DFT results

- GdNiBi [F-43m]: r2SCAN and HSE06 static dielectric constant κ 20.9
- Ba2CaSeO6 [Fm-3m, #225]: r2SCAN meta-GGA static dielectric constant κ 15.0
- Pr(HF)(BF4)2F [P21/m]: r2SCAN meta-GGA static dielectric constant κ 5.4
- MgMn3O7 (magnesium manganese oxide) [R-3, #148]: r2SCAN+U and HSE06 static dielectric constant κ 12.0
- Li2ZnCl4 [Fd-3m]: r2SCAN meta-GGA static dielectric constant κ 8.0
- CoGaV3Se8 (cobalt gallium vanadium selenide) [R3m, #160]: r2SCAN and PBEsol+U static dielectric constant κ 19.4
- MnP4O12 [P2_1, #4]: r2SCAN+U and HSE06 static dielectric constant κ 5.7
- double perovskite Mn2CrSbO6: r2SCAN+U and HSE06 static dielectric constant κ 24.2
- Mg6Ge2Si [Immm, #71]: r2SCAN meta-GGA static dielectric constant κ 19.6
- B2 CaO: r2SCAN meta-GGA static dielectric constant κ 51.7; vs lab value: CaO (Fm-3m): static permittivity 11.8 (283 K, dielectric measurement at 2 MHz)
- LaYSe3 (lanthanum yttrium selenide) [Pnma, #62]: r2SCAN and r2SCAN+rVV10 static dielectric constant κ 18.5
- BaCu3O4 [Cmmm]: PBEsol+U static dielectric constant κ 12.2
- Rb3Al2(PO4)3 [Cmc21]: r2SCAN meta-GGA static dielectric constant κ 5.5
- SrGaGeH [P3m1, #156]: r2SCAN meta-GGA static dielectric constant κ 19.4
- RbGdS2 (rubidium gadolinium sulfide) [R-3m, #166]: r2SCAN+rVV10 and HSE06 static dielectric constant κ 11.1
- Bi2Sn2Se5 [P-3m1]: r2SCAN and r2SCAN+rVV10 static dielectric constant κ 165.0